Computed values

According to rev-vdW-DF2, Bi2SSeTe (space group Pm, monoclinic) has a volume per atom of 30 Å3/atom.
At the DFT (PBEsol) level, Ta2C (space group I4/mcm, tetragonal) shows an average DOS within approximately ±0.2 eV of the Fermi level of 0.449 states/eV per atom.
At the HISS level, Pd3PtNi6 (space group Pm, monoclinic) (Pm ordering, 18% unlike pairs) shows a magnetic moment of 0.8 Bohr magnetons per atom.
According to PET-OMat-S (machine-learned potential), Ti9In2GaN3 (space group P-3m1, trigonal) has an E_form of -0.9 eV/atom.
According to HSEsol, AlSe2 (space group P1, triclinic) has a theoretical lowest direct band-gap energy E_dir of 2.135 eV.
At the SCAN level, PbSiO3 (space group Pmmn, orthorhombic) shows an electron band mass of 0.46 mₑ.
According to DFT (PBEsol), Mo2NbW5 (space group Cmmm, orthorhombic) has a θ_D from elastic constants of 400.1 K.
At the PET-OMat-S+D3(BJ) (machine-learned potential) level, α-N (space group Pa-3, cubic) shows a volume per atom of 21 Å3/atom.
According to HSE06 hybrid DFT, VTaS4 (space group P2/c, monoclinic) (remark: doubtful: the cells may be in different spin or electronic states, so their differences needn't come from the stated change) has an average DOS within approximately ±0.4 eV of the Fermi level of 0.394 states/eV per atom.
At the HSE06 hybrid DFT level, Eu2NiCuAs2 (space group P-6m2) shows an E_form of -0.9 eV/atom.
At the r2SCAN meta-GGA level, Ti6C3S2 (space group C2/m) (+2% biaxial strain in the (100) plane, other dimensions held) shows a mean nearest-neighbour distance of 2.181 Å, a d_min(C–first shell) of 2.088 Å and a distance from C to its farthest first-shell neighbor of 2.192 Å.
At the DD-RSH-CAM level, K3MnO4 (space group I-42m) shows a magnetic moment of 0.2 Bohr magnetons per atom.
At the rev-vdW-DF2 level, AlTaSe4 (space group P2/m) shows an E_form of -0.7 eV/atom.
At the HSE06 hybrid DFT level, NaBiTi2O6 (space group C2/c, monoclinic) shows a theoretical lowest direct band-gap energy E_dir of 4.743 eV, a G_VRH of 22.78 GPa, a VRH Young's modulus of 57.79 GPa, a Poisson's ratio (Voigt–Reuss–Hill average) of 0.268, a longitudinal sound velocity v_l (polycrystalline) of 4.024 km/s and a S-wave velocity of the polycrystalline material of 2.264 km/s. Experimentally, Bi0.5Na0.5TiO3 (rhombohedral perovskite, R3c) has a band gap of 3.3 eV.
At the DFT (PBEsol) level, CdS (space group P63mc, hexagonal) shows a lowest q = 0 optical phonon frequency ν_opt (minus sign if imaginary) of 36.67 1/cm.
According to HSE06 hybrid DFT, Cd4Mg3S2Se5 (space group R3m, rhombohedral) ((11-20) in-plane biaxial strain of +1.2%) has a theoretical lowest direct band-gap energy E_dir of 1.160 eV, an energy relative to the unstrained structure of 2.257 meV per atom and a mean biaxial stress (tension positive) of 1.454 GPa.
At the DFT (PBEsol) level, YbIn2O4 (space group C2/m) shows an electron band mass of 0.20 mₑ.
At the SOGGA level, W3Ir (space group Pm-3n, cubic) (remark: without LO-TO splitting) shows a top zone-centre optical mode of 271 1/cm.
At the PBEsol+DMFT level, TaZrTi2O8 (space group P422, tetragonal) (remark: doubtful: the run may have ended in a false, metastable or unconverged electronic or spin state) shows a highest long-lived on-site d-electron moment in the paramagnetic (PM) phase of 0.159 μ_B, a max. d-shell μ_inst of 1.119 μ_B and a mass enhancement m*/m of 1.028.
According to MACE-MPA-0 (machine-learned potential), Au3In2 (space group P-3m1) (-0.8% biaxial strain in the (10-10) plane) has an energy relative to the unstrained structure of 0.114 meV per atom and a mean biaxial stress (tension positive) of -0.103 GPa.
At the r2SCAN+D3(BJ) level, ZrPtS3Se (space group Cm, monoclinic) shows a volume per atom of 21 Å3/atom.
At the optPBE-vdW level, Ca2Li5Al2 (space group P4/mmm, tetragonal) shows a theoretical VBM–CBM gap of 0.0 eV.
At the PET-OMAD-S (machine-learned potential) level, SnCd4S2Te3 (space group I4mm, tetragonal) shows a volume per atom of 25 Å3/atom.
According to SCAN+rVV10, In2AlP3 (space group C2/m) (+2.25% biaxial strain in the (001) plane) has a reflectivity R(λ = 589 nm) of 52.06 %, an index of refraction at 589 nm of 3.888, an absorption index k at 589 nm of 2.924, an index of refraction at 193 nm of 1.044 and an absorption index k at 193 nm of 2.468.